1. Pb2SnSe3 in Immm, no. 71: HSE calculated band gap 0.3 eV [measured: Pb2SnSe3 (alloy, Fm-3m): band gap = 0.1 eV (film, doped, 2 K, infrared Landau-level magneto-spectroscopy)]
2. CuInSiTe4 in I-4: DD-RSH-CAM calculated band gap 1.9 eV